Computed values

- cubic Ba2ZrSnO6 (Fm-3m), P = 6 GPa: GGA-PBEsol computed minimum direct band gap 4.602 eV [measured: BaZr0.5Sn0.5O3 (alloy, Pm-3m) at ambient pressure: band gap 4.2 eV (UV-vis diffuse reflectance at room temperature)]
- cubic SrMgHfTiO6 (F-43m): HSEsol computed minimum direct band gap 2.997 eV
- trigonal ScAl2N3 (P3m1), -1% equibiaxial strain in (0001): PBE0 computed minimum direct band gap 5.073 eV
- ZB GaAs, (110) plane strained biaxially by +2%, remaining dimensions unchanged: GGA-PBEsol (remark: doubtful: the gap is so narrow that the bands may be crossed or inverted) computed minimum direct band gap 0.049 eV [measured: unstrained GaAs (F-43m): band gap 1.42 eV (300 K, bulk)]
- tetragonal HgIn2Se4 (I-4), (001) plane strained biaxially by +1.5%, remaining dimensions unchanged: GGA-PBE computed minimum direct band gap 0.641 eV [measured: unstrained HgIn2Se4 (I-4): band gap 1.58 eV (experimental column of Table 2)]
- rhombohedral Pb2SSe (R-3m): HSE06@PBE computed minimum direct band gap 0.598 eV [measured: PbS0.5Se0.5 (alloy, Fm-3m): band gap 0.33 eV (300 K)]
- hexagonal MoSSe (P-6m2): HSE06 hybrid DFT computed minimum direct band gap 1.239 eV
- orthorhombic BaTiO3 (Amm2), -1.2% equibiaxial strain in (001): GW (G0W0@PBE) computed minimum direct band gap 3.995 eV [measured: unstrained BaTiO3 (tetragonal, P4mm): smallest direct gap 3.05 eV (single crystal, 298 K, from k^2 extrapolation, optical absorption edge)]
- GeBiSbTe4, sheet: HSE06@PBE computed minimum direct band gap 1.304 eV
- Zn2SiO4 (I4/mmm): GGA-PBE computed minimum direct band gap 2.177 eV [measured: Zn2SiO4 (willemite, R-3): band gap 5.4 eV]
- wurtzite GaN, +1% equibiaxial strain in (0001): HSE06@PBE computed minimum direct band gap 3.085 eV [measured: unstrained GaN (2H, P63mc): band gap 3.39 eV (direct)]
- In4GeO8 (C2/m): HSE06@PBE computed minimum direct band gap 2.838 eV
- orthorhombic CaCdAsI (Pmm2): HSE06@PBE computed minimum direct band gap 1.984 eV
- rhombohedral SrTiO3 (R3m), cell parameters taken from BaTiO3: GW (G0W0@LDA) computed minimum direct band gap 4.743 eV [measured: unstrained SrTiO3 (Pm-3m): smallest direct gap 3.85 eV (spectroscopic ellipsometry at room temperature)]
- orthorhombic RbNa5S6 (Amm2): GGA-PBE computed minimum direct band gap 1.742 eV
- rhombohedral Ba2HgIn2O6 (R-3m): HSE06@PBE computed minimum direct band gap 1.640 eV
- trigonal Ga2PAs (P3m1): GW (G0W0@PBE) computed minimum direct band gap 1.458 eV [measured: GaP0.5As0.5 (alloy, F-43m): smallest direct gap 2.04 eV (polycrystal, 1e+17 carriers per cm³, 300 K, electroreflectance)]
- orthorhombic Cd2HfO4 (Pbam): HSE06 hybrid DFT computed minimum direct band gap 2.816 eV
- HfZr2TiO8 (I-42m): PBEsol+U computed minimum direct band gap 3.659 eV
- Sc2Ge2Se2S3 (P3m1), -0.5% biaxial strain in the (0001) plane: PBEsol0 computed minimum direct band gap 1.976 eV
- tetragonal LaNbSe4 (I41/a), -1% equibiaxial strain in (001): HSE06@PBE computed minimum direct band gap 1.787 eV
- wurtzite AlSb, -1.5% equibiaxial strain in (0001): GW (G0W0@PBEsol) computed minimum direct band gap 1.848 eV [measured: unstrained AlSb (phase not stated): smallest direct gap 2.3 eV (0 K, at zone centre)]
- Ge4STeSe2 (Pm), -0.5% biaxial strain in the (001) plane: GGA-PBE computed minimum direct band gap 0.737 eV
- Mg4Zn4S5Se3 (R3m): GGA-PBE computed minimum direct band gap 1.865 eV
- monoclinic In3GaN4 (Pm), shear strain of +1.2% between the [010] and [100] directions: r2SCAN meta-GGA computed minimum direct band gap 0.342 eV
- tetragonal HfZrO4 (P-4m2), +2.4% equibiaxial strain in (100): HSE06@PBE computed minimum direct band gap 6.295 eV
- Si4C (Cm), +0.5% biaxial strain in the (0001) plane: GFN1-xTB (tight binding) (remark: doubtful: the gap is so narrow that the bands may be crossed or inverted) computed minimum direct band gap 0.068 eV
- tetragonal Na4Cl3Br (I4/mmm), (100) plane strained biaxially by +1.5%, remaining dimensions unchanged: r2SCAN meta-GGA computed minimum direct band gap 5.381 eV
- rhombohedral SnSiP2 (R3m): rev-vdW-DF2 computed minimum direct band gap 1.243 eV
- rock-salt BN: r2SCAN meta-GGA computed minimum direct band gap 6.508 eV [measured: BN (hexagonal (layered), P63/mmc): smallest direct gap 6.42 eV (film, 300 K, photocurrent excitation spectroscopy)]
- tetragonal Zn3P2, +1% equibiaxial strain in (100): GGA-PBEsol computed minimum direct band gap 0.176 eV [measured: unstrained Zn3P2 (P42/nmc): band gap 1.5 eV (300 K, direct)]
- rhombohedral Ga3AlO6 (R3): PBE0 computed minimum direct band gap 5.673 eV [measured: Al0.5Ga1.5O3 (alloy, monoclinic beta, C2/m): band gap 5.15 eV (film, XPS energy loss onset)]